{"compound": "Al5Cu2Ag2Ir", "space_group": "Cm", "method": "PET-OMat-S (machine-learned potential)", "G_VRH [GPa]": 46.35, "VRH-averaged elastic modulus E [GPa]": 121.0, "Hill-averaged Poisson ratio": 0.305, "longitudinal sound speed in the polycrystalline material [km/s]": 4.851, "transverse elastic wave velocity in the polycrystal [km/s]": 2.569, "θ_D^el [K]": 340.4}
{"compound": "CuMnZr2", "space_group": "Immm", "system": "(001) plane strained biaxially by +3%, remaining dimensions unchanged", "method": "optB88-vdW", "calculated band-gap energy [eV]": 0.00}
{"compound": "AlNb2TiC2", "space_group": "P6_3/mmc", "system": "strained +2.25% in shear between [1-100] and [0001]", "method": "r²SCAN", "average nearest-neighbor distance [Å]": 2.265, "shortest bond length from Nb to its first coordination sphere [Å]": 2.142, "distance from Nb to its farthest first-shell neighbor [Å]": 2.172}
{"compound": "SnFeMn", "space_group": "Pnma", "method": "GGA-PBEsol", "bulk modulus B [GPa]": 134}
{"compound": "NbSi2", "space_group": "Cmcm", "method": "PET-MAD-S 1.6 (machine-learned potential)", "mean atomic volume [A^3/atom]": 14.8, "experiment": "NbSi2 (P6222): volume = 14.60 Å³/atom (diffraction)"}
{"compound": "PtFe4", "space_group": "I4/m", "system": "uud spin arrangement", "method": "GGA-PBEsol", "average nearest-neighbor distance [Å]": 2.476}
{"compound": "C6H5ClN2", "space_group": "P-1", "method": "PET-MAD-S 1.6+D3(BJ) (machine-learned potential)", "bulk modulus B [GPa]": 16}
{"compound": "SnPbLi2S2Se2", "space_group": "P-42m", "system": "P2 configuration, 67% heteroatomic pairs", "method": "HSE", "crystallographic density D_x [g cm⁻³]": 4.886, "average nearest-neighbor distance [Å]": 2.539, "lattice constant a [Å]": 6.729, "cell length c [Å]": 8.434}
{"compound": "TaAsP", "space_group": "P2/c", "system": "-1.6% axial strain in the [010] direction", "method": "GGA-PBEsol", "mean atomic volume [A^3/atom]": 16.5}
{"compound": "Zn3Cd4MgTe8", "space_group": "P3m1", "method": "GGA-PBEsol", "harmonic mean of the directional hole effective masses [m0]": 0.227}
{"compound": "TiAl2BaO6", "space_group": "R-3", "method": "GGA-PBEsol", "n at 193 nm": 2.343, "k at 193 nm": 0.687, "zero-frequency electronic refractive index (directional average)": 1.928, "n_e − n_o": -0.144}
{"compound": "CS14", "space_group": "R-3m", "method": "mBEEF", "electron effective mass m* [m0]": 0.67}
{"compound": "Sr2Ni3O8", "space_group": "C2/m", "method": "BEEF-vdW", "electron effective mass m* [m0]": 2.43}
{"compound": "V7Ta", "space_group": "I4/mmm", "system": "pressure: 8 GPa", "method": "GGA-PBEsol", "mean density of states in a window of roughly ±0.2 eV centred on E_F [states/eV per atom]": 1.621}
{"compound": "AgCsGeF6", "space_group": "P312", "method": "PBEsol+D3", "elastic stiffness c33 [GPa]": 21.78, "elastic stiffness c44 [GPa]": 15.72, "Hill-averaged Poisson ratio": 0.364, "longitudinal sound speed in the polycrystalline material [km/s]": 3.123, "transverse elastic wave velocity in the polycrystal [km/s]": 1.444, "θ_D^el [K]": 182.6}
{"compound": "Al3Ti3CN5", "space_group": "P3m1", "method": "GGA-PBEsol", "ΔH_f [eV/atom]": -1.42}
{"compound": "C4H10", "space_group": "P2_1/c", "system": "pressure: 4 GPa", "method": "HISS", "remark": "doubtful", "harmonic mean of the directional hole effective masses [m0]": 1.681}
{"compound": "SnAuPd", "space_group": "F-43m", "system": "constrained to the AgAuSn lattice", "method": "r²SCAN", "average nearest-neighbor distance [Å]": 2.793, "mean Pd-site bond distance (CN = 4) [Å]": 2.793}
{"compound": "BaAsF", "space_group": "Cmcm", "method": "vdW-DF3-opt2", "mean atomic volume [A^3/atom]": 24.0}
{"compound": "Sn4HfSe10", "space_group": "P-3m1", "system": "(0001) plane strained biaxially by +1%, remaining dimensions unchanged", "method": "LDA", "calculated minimum vertical band gap [eV]": 0.836}
{"compound": "ZrBi3CuNa2S8", "space_group": "C2/m", "method": "PET-OMat-S (machine-learned potential)", "ΔH_f [eV/atom]": -0.73}
{"compound": "orthorhombic tridymite (SiO2)", "space_group": "C222_1", "system": "strained +5.4% in shear between [001] and [100]", "method": "HSE", "remark": "doubtful", "harmonic mean of the directional hole effective masses [m0]": 2.056}
{"compound": "Pb3Ge2O7", "space_group": "R-3c", "method": "GGA-PBEsol", "ΔH_f [eV/atom]": -1.46}
{"compound": "PtLa2", "space_group": "R-3m", "method": "GGA-PBEsol", "min. optical phonon freq. at Γ (imag. as negative) [cm⁻¹]": 89.80}